When unstrained PtFe (P4/mmm) is measured, the volume is 13.70 Å³/atom (diffraction). L10 PtFe [P4/mmm] ((001)-plane biaxial strain: -0.5%) was studied in DFT-PBE, where its V/N equals 14.0 Å³/atom.
YSi2 [P6/mmm] (+1% biaxial strain in the (0001) plane) was studied in DFT-PBEsol, where its electronic density of states near the Fermi level (within about 0.2 eV) equals 0.611 states/eV per atom, its E_strained − E_unstrained equals 2.145 meV/atom and its mean in-plane stress σ∥ (positive = tensile) equals 2.012 GPa.
NaPb [R-3m] was studied in PET-MAD-S 1.6 (machine-learned potential), where its relative total energy (P4/mmm phase taken as zero) equals 50.64 meV/atom.
Ni₃Fe₂Mn [C2/m] ((100)-plane biaxial strain: -0.5%) was studied in DFT-PBEsol, where its magnetic moment equals 1.49 μB/atom.
Within DFT-PBE, BeHgZn2Te4 [Pmm2] (Pmm2 order with 29% unlike pairs) is found to have a V/N of 30.1 Å³/atom.
Nb₂ZrN₃ [Immm] ((001)-plane biaxial strain: +2%) was studied in DFT (r2SCAN), where its first-shell Zr bond distance (max.) equals 2.264 Å and its strain perpendicular to the (001) plane equals -1.878 %.
Within DFT-PBE, FeNiO₃ [R32] is found to have an electronic density of states near the Fermi level (within about 0.2 eV) of 0.661 states/eV per atom and a highest spin moment of any atom of 2.068 Bohr magnetons.
Within DFT (r2SCAN), HfZrSr₂O₆ [Amm2] (input geometry with Cm symmetry) (remark: doubtful: it includes the strain energy of another functional's geometry) is found to have a relative total energy (Amm2 phase taken as zero) of -0.01 meV/atom.